Calculated properties

DFT-r2SCAN gives Al₄SnSe₈ (space group No. 160) (remark: doubtful: the gap is so narrow that the bands may be inverted) a CBM effective mass of 0.20 m_e.
r2SCAN+D3(BJ) predicts that 1T-titanium(IV) selenide (space group No. 164) has an atomic volume of 21.8 A^3/atom. Measurements on it find a volume of 21.80 Å³/atom (diffraction).
DFT-r2SCAN gives ScC₃O₆H₃ (space group No. 160) a CBM effective mass of 1.20 m_e.
DFT (LDA) gives wurtzite lithium bromide a theoretical bandgap of 4.81 eV. As measured, LiBr (Fm-3m) has a band gap of 7.9 eV.
r2SCAN+rVV10 gives AlB2 (space group P6/mmm) a DOS within ~0.2 eV of EF of 0.115 states/eV per atom.
SevenNet-l3i5+D3(BJ) (machine-learned potential) gives SrNb₂Se₆ (space group No. 162) a bulk modulus of 43 GPa.
r2SCAN+rVV10 predicts that Ga₂AlN₃ (space group No. 8) (Cm atomic arrangement with 44% mixed pairs) (remark: doubtful: it includes the strain energy of another functional's geometry) has a ΔHf of -1.07 eV atom⁻¹.
DFT-PBEsol predicts that RbNaCu2H4 (space group F-43m) has a CBM effective mass of 0.50 m_e.
DFT-PBEsol predicts that InSbF₆ (space group No. 12) (remark: doubtful) has a hole eff. mass (directional harmonic avg.) of 1.204 m_e.
DFT-PBEsol predicts that ordered In₄PbAs₀.₅P₁.₅ (space group No. 6) has a DOS within ~0.4 eV of EF of 0.324 states/eV per atom, a modulus of rigidity (Hill average) of 26.93 GPa, a modulus of elasticity (Hill average) of 69.01 GPa, a νH of 0.281, a polycrystalline longitudinal sound velocity of 3.488 km/s and a transverse wave speed cT in a polycrystalline solid of 1.924 km/s.
DFT (LDA) predicts that ScAgNiGa (space group No. 187) has a DOS within ~0.2 eV of EF of 0.543 states/eV per atom.
DFT-PBEsol gives CoPt2 (space group I4/mmm) (+2% biaxial strain in the (001) plane) (remark: doubtful) a strain energy of 12.70 meV per atom.
MACE-MPA-0 (machine-learned potential) predicts that ordered Ag₂In₀.₅Ga₀.₅BS₄ (space group No. 5) (remark: without LO-TO splitting) has a top zone-centre optical mode of 556 1/cm.
HSE06+D3(BJ) predicts that C₆H₄Br₂O₂Se (space group No. 7) (P = 1.5 GPa) has a theoretical Eg (direct) of 4.032 eV.
DFT-PBEsol predicts that Mg₄IrAuIn₂ (space group No. 187) (remark: without LO-TO splitting) has a top zone-centre optical mode of 298 1/cm.
DFT-PBEsol predicts that Co₂Cu₄AgAl (space group No. 25) has a ΔHf of 0.06 eV atom⁻¹.
DFT (LDA) gives Ir₃Fe₃Cu₂ (space group No. 65) ((001) in-plane biaxial strain of -3.6%) a net magnetic moment μ of 1.08 Bohr magnetons per atom.
WC predicts that Ag₄Cd₄Bi (space group No. 139) has a DOS within ~0.2 eV of EF of 0.288 states/eV per atom.
DFT-HSE06 gives ScAuGa (space group No. 187) (remark: doubtful: it includes the strain energy of another functional's geometry) a ΔHf of -0.79 eV atom⁻¹.
vdW-DF3-opt1 gives HfV₆P₄ (space group No. 187) (in the HfCr₆P₄ lattice) a DOS within ~0.4 eV of EF of 0.794 states/eV per atom.
optPBE-vdW gives NaScS₂ (space group No. 166) (uniaxial strain ∥ [112̄0]: +3%) a theoretical bandgap of 1.70 eV.
DFT-r2SCAN gives CaTiIrAl (space group No. 93) a crystal density of 7.439 g/cm³, an average nearest-neighbor distance of 2.759 angstrom, a cell length a of 6.515 angstrom and a c lattice constant of 6.462 angstrom.
DFT (LDA) gives SrPd3B (space group Imma) a DOS within ~0.2 eV of EF of 0.296 states/eV per atom.
DFT-HSE06 gives Mg5RhZn (space group P4/mmm) (remark: without LO-TO splitting) a top zone-centre optical mode of 292 1/cm.